Simulation summary

As measured, Fe4Bi2O9 (Pbam) has a volume of 13.34 Å³/atom (diffraction). r²SCAN predicts that Fe4Bi2O9 [Pbam, No. 55] has an atomic volume of 14 Å³ per atom.
HSE06 predicts that TlBiF6 [R-3m] has a magnetic moment of 0.0 μB/atom.
rev-vdW-DF2 predicts that Tl2GeBr6 [P-3m1] has a magnetic moment of 0.0 μB/atom.
r²SCAN predicts that Al5RuY3 [P-62m, No. 189] has an atomic volume of 21 Å³ per atom.